Mn<sub>3</sub>Ni<sub>2</sub>AgP<sub>3</sub> (manganese nickel silver phosphide) [Amm2, no. 38], -0.8% biaxial strain in the (001) plane / DFT-PBEsol / density of states within about 0.2 eV of the Fermi level 0.624 states/eV per atom / spin polarisation near the Fermi level -30.83 % / largest spin moment on one atom 2.128 μB / energy relative to the unstrained cell 1.010 meV/atom / mean in-plane stress, positive in tension -1.508 GPa
K<sub>2</sub>BaV<sub>4</sub>O<sub>12</sub> (potassium barium vanadium oxide) [I-4, no. 82] / DFT-r2SCAN / largest spin moment on one atom 0.000 μB
MgRu<sub>6</sub>As<sub>2</sub>P<sub>2</sub> [Amm2, no. 38] / DFT-PBE / density of states within about 0.4 eV of the Fermi level 0.628 states/eV per atom
3R-CuInO<sub>2</sub>, +2.25% biaxial strain in the (11-20) plane / PET-OMAD-S (machine-learned potential) (remark: without LO-TO splitting) / top optical phonon 611 cm⁻¹ [observed: unstrained CuInO2 (3-layer polytype, R-3m): highest zone-centre phonon 678 cm⁻¹ (powder, Raman)]
NbZrGe<sub>2</sub>O<sub>8</sub> [I-4m2, no. 119] / MACE-MPA-0 (machine-learned potential) / shear modulus (Hill average) 75.47 GPa / Young's modulus (Hill average) 199.5 GPa / elastic constant C11 327.2 GPa / elastic constant C12 65.67 GPa / elastic constant C13 130.3 GPa / elastic constant C33 399.7 GPa
LiAuCl<sub>2</sub> (lithium gold chloride) [Amm2, no. 38] / SevenNet-l3i5 (machine-learned potential) (remark: doubtful: it relaxed to a cell whose proportions differ from the given one's by over 8%) / energy of formation -0.82 eV per atom
theta-CuGa<sub>2</sub>, -2.25% biaxial strain in the (001) plane / MACE-MPA-0 (machine-learned potential) / volume 15.4 Å³ per atom [observed: unstrained CuGa2 (P4/mmm): volume 15.59 Å³/atom (diffraction)]
Bi<sub>5</sub>SbSe<sub>9</sub>, two-dimensional crystal / DFT (LDA) / ionization potential 6.06 eV
LaOH [Fddd], at 9 GPa / r2SCAN+SOC / volume 16.0 Å³ per atom
alpha-PbO / r2SCAN+D3(BJ) / lattice constant a 3.992 Å / lattice constant c 5.031 Å / density 9.247 g/cm³ / mean distance to the nearest neighbour 2.322 Å [observed: a = 3.976, c = 5.023 Å (tetragonal), density 9.35 g/cm³ (litharge (tetragonal))]
GdTlSeTe [R3m, no. 160] / DFT-PBE / largest spin moment on one atom 6.902 μB
SiGe [R-3m, no. 166], -2% uniaxial strain along [11-20] / DFT-PBE / volume 21.8 Å³ per atom
β-InSe [P63/mmc], -1.5% biaxial strain in the (0001) plane / PBE+D3 / lowest optical phonon at the zone centre (negative if imaginary) 12.14 cm⁻¹
TiMoN<sub>2</sub> (titanium molybdenum nitride) [P4/mmm, no. 123] / DFT-PBEsol / energy of formation -1.10 eV per atom
Cu<sub>2</sub>AlSn intermetallic [P-6m2, no. 187], on the lattice of Au2AlSn / DFT-PBE (remark: doubtful) / density of states within about 0.2 eV of the Fermi level 0.338 states/eV per atom
Ru<sub>2</sub>Ni<sub>2</sub>CuAl<sub>5</sub> intermetallic [P2/m, no. 10], +2.4% uniaxial strain along [001] / revTPSS / density of states within about 0.2 eV of the Fermi level 0.330 states/eV per atom
Na<sub>5</sub>AuO<sub>2</sub>S [P4/mmm, no. 123], -1.6% biaxial strain in the (001) plane / DFT-PBE / volume 19.6 Å³ per atom
hcp Al [P6<sub>3</sub>/mmc, no. 194], started as hcp / revPBE+D3(BJ) (remark: doubtful) / mean Fermi velocity 14.62 10⁵ m/s
KLaTi<sub>2</sub>O<sub>6</sub> (potassium lanthanum titanium oxide) [Fm-3m, no. 225] / optB88-vdW / volume 12.0 Å³ per atom
BaCoAgIn2 [I4mm] / DFT-PBEsol (remark: doubtful) / net moment 0.07 μB per atom
Ru5Si3 [Pbam], -1.2% uniaxial strain along [001] / DFT (LDA) / longest distance from Si to its first shell of neighbours 3.073 Å / mean transverse strain 0.461 %
MgAl<sub>2</sub>SiO<sub>6</sub> [P-6m2, no. 187] / DFT-PBE / lowest optical phonon at the zone centre (negative if imaginary) -140.1 cm⁻¹ / mean electronic relative permittivity 3.634 / long-wavelength refractive index (mean over directions) 1.906
Ba<sub>2</sub>TiPbO<sub>6</sub> (barium titanium lead oxide) [P4/mmm, no. 123] / DFT-PBEsol / elastic constant C13 85.42 GPa / elastic constant C33 261.1 GPa / elastic constant C44 83.78 GPa / Poisson's ratio (Hill average) 0.252 / longitudinal speed of sound in a polycrystal 5.968 km/s / transverse speed of sound in a polycrystal 3.437 km/s
WMoS<sub>2</sub>Se<sub>2</sub>, two-dimensional crystal, +3.2% biaxial strain in its plane / r2SCAN+rVV10 (remark: doubtful) / ionization potential 5.46 eV
MgIn<sub>2</sub>HfO<sub>6</sub> (magnesium indium hafnium oxide) [P-6m2, no. 187] / vdW-DF2 / calculated band gap 0.26 eV
Ge2SeTe [P21/m], +2.4% shear strain between [010] and [100] / HSE06@PBE / calculated band gap 0.50 eV
NbVGa<sub>6</sub> intermetallic [C2/m, no. 12] / MACE-MPA-0 (machine-learned potential) / bulk modulus 124 GPa
Sr<sub>3</sub>Ni<sub>2</sub>O<sub>5</sub> (strontium nickel oxide) [Immm, no. 71], +1.2% biaxial strain in the (100) plane / PBE+U / net moment 0.15 μB per atom
Sn<sub>2</sub>Cu intermetallic [Fm-3m, no. 225] / DFT-PBEsol (remark: doubtful) / density of states within about 0.2 eV of the Fermi level 0.464 states/eV per atom / mean Fermi velocity 11.28 10⁵ m/s
InGaAlN<sub>3</sub> (indium gallium aluminum nitride) [P3m1, no. 156] / DFT-PBE / elastic constant C13 78.46 GPa / elastic constant C33 456.4 GPa / elastic constant C44 107.1 GPa / Poisson's ratio (Hill average) 0.253 / longitudinal speed of sound in a polycrystal 7.299 km/s / transverse speed of sound in a polycrystal 4.197 km/s
VMo<sub>3</sub>N<sub>4</sub> (vanadium molybdenum nitride) [P-3m1, no. 164], +2% biaxial strain in the (0001) plane, other dimensions held / DFT-PBEsol / density of states within about 0.2 eV of the Fermi level 0.445 states/eV per atom / energy relative to the unstrained cell 18.50 meV/atom / mean in-plane stress, positive in tension 15.23 GPa
RuSi (ruthenium silicide) [F-43m, no. 216] / DFT-r2SCAN (remark: doubtful: it includes the strain energy of another functional's geometry) / energy relative to the P213 structure 913.8 meV/atom